Calculated properties

With SevenNet-l3i5 (machine-learned potential), we obtain for hexagonal MnNiGe [P63/mmc, #194] (-2% biaxial strain in the (0001) plane) a volume of 12 Å³ per atom.

With DFT-PBE, we obtain for WC-type molybdenum mononitride a formation energy of -0.3 eV per atom. When MoN (phase not stated) is measured, the formation enthalpy is -17 kcal/mol, or -0.369 eV/atom.

Calculations on α-Sn [Fd-3m] with optB86b-vdW (remark: without LO-TO splitting) yield a highest zone-center phonon of 180 cm⁻¹. In experiments on Sn (diamond cubic (alpha-Sn), Fd-3m), the highest zone-centre phonon is 198 cm⁻¹ (film, 300 K, Raman spectroscopy).

Calculations on ScZnAlO4 [R3m] with MACE-MPA-0 (machine-learned potential) yield an elastic constant C44 of 58.71 GPa.

Calculations on SnMoSe4 [P2/m, #10] with r2SCAN+rVV10 yield a mean distance from the Sn site to its 6 nearest neighbours of 2.744 Å.

With DFT-r2SCAN, we obtain for B1 zirconium mononitride (+4.5% biaxial strain in the (110) plane) a density of states within about 0.2 eV of the Fermi level of 0.330 states/eV per atom, a mean Fermi velocity of 10.01 10⁵ m/s, an energy relative to the unstrained cell of 70.36 meV/atom and a mean in-plane stress, positive in tension of 19.68 GPa.

With r2SCANh, we obtain for tolbachite (cupric chloride) [C2/m, #12] a magnetic moment of 0.0 μB per atom.

With DFT-PBEsol, we obtain for WGe [P-6m2, #187] a lowest optical phonon at the zone centre (negative if imaginary) of 219.9 cm⁻¹.

With TPSS, we obtain for BaSrHf2O6 [P4/mmm, #123] (at 5 GPa) a calculated smallest direct gap of 4.046 eV.

With DFT-r2SCAN, we obtain for hexagonal-diamond germanium [P63/mmc, #194] (+4.5% shear strain between [1-100] and [0001]) an energy relative to the unstrained cell of 6.424 meV/atom and a shear stress of 1.973 GPa.

With DFT-r2SCAN, we obtain for Ga2PAs [P3m1] a bulk modulus of 80 GPa.

Calculations on TaNbMn2Ru4 [R-3m, #166] (-3% biaxial strain in the (0001) plane) with DFT-PBE yield a volume of 14 Å³ per atom.